First-principles data

orthorhombic CoAg [Cmmm, #65] by PET-OMat-S (machine-learned potential) (remark: without LO-TO splitting) -> ω_max(Γ) 213 cm^-1
rhombohedral ordered Mg0.5Cd0.5Te0.25Se0.75 [R3m, #160] by DFT (PBEsol) (remark: without LO-TO splitting) -> ω_max(Γ) 314 cm^-1
cubic VCoSi [F-43m, #216], +3% biaxial strain in the (001) plane by DFT (PBEsol) (remark: without LO-TO splitting) -> ω_max(Γ) 377 cm^-1
trigonal Cd2PI [P3m1, #156], +1% uniaxial strain along [11-20] by DFT (PBEsol) (remark: without LO-TO splitting) -> ω_max(Γ) 299 cm^-1
TiZrO4 [P-4m2] by DFT (PBEsol) (remark: without LO-TO splitting) -> ω_max(Γ) 675 cm^-1 [measured: TiZrO4 (alloy, Pbcn): highest zone-centre phonon = 799 cm⁻¹ (Raman spectroscopy)]
rhombohedral AgLiCl2 [R-3m, #166] by PBE+D3 (remark: without LO-TO splitting) -> ω_max(Γ) 316 cm^-1
trigonal ordered WSe1.75Te0.25 [P3m1, #156], -2.4% biaxial strain in the (0001) plane by PET-MAD-S 1.6+D3(BJ) (machine-learned potential) (remark: without LO-TO splitting) -> ω_max(Γ) 318 cm^-1
rutile SnO2 [P42/mnm], -3% uniaxial strain along [001] by SevenNet-0 (machine-learned potential) (remark: without LO-TO splitting) -> ω_max(Γ) 709 cm^-1 [measured: unstrained SnO2 (rutile, P42/mnm): highest zone-centre phonon = 779.2 cm⁻¹ (powder, Raman)]
FeCoAl2 [Pmc21] by SevenNet-0 (machine-learned potential) (remark: without LO-TO splitting) -> ω_max(Γ) 398 cm^-1
molybdenum(IV) selenide, 2D sheet, -2.4% uniaxial strain in its plane, at right angles to a shortest lattice vector by PET-OMat-S (machine-learned potential) (remark: without LO-TO splitting) -> ω_max(Γ) 348 cm^-1
Ba6VSiO10 [I-42m] by MACE-MPA-0 (machine-learned potential) (remark: without LO-TO splitting) -> ω_max(Γ) 847 cm^-1
tetragonal Na4MgAu [I422, #97] by MACE-MPA-0 (machine-learned potential) (remark: without LO-TO splitting) -> ω_max(Γ) 233 cm^-1
trigonal AsGa3N4 [P3m1, #156] by DFT (PBEsol) (remark: without LO-TO splitting) -> ω_max(Γ) 612 cm^-1
anatase (titanium(IV) oxide), +2% uniaxial strain along [001], other dimensions held by rigid-ion Morse (force field) (remark: without LO-TO splitting) -> ω_max(Γ) 762 cm^-1 [measured: unstrained TiO2 (anatase, I41/amd): highest zone-centre phonon = 639 cm⁻¹ (powder, Raman)]
CsCl-type NiMn by DFT (PBE) (remark: without LO-TO splitting) -> ω_max(Γ) 242 cm^-1
trigonal ordered GaTe0.25Se0.75 [P3m1, #156] by PET-MAD-S 1.6+D3(BJ) (machine-learned potential) (remark: without LO-TO splitting) -> ω_max(Γ) 304 cm^-1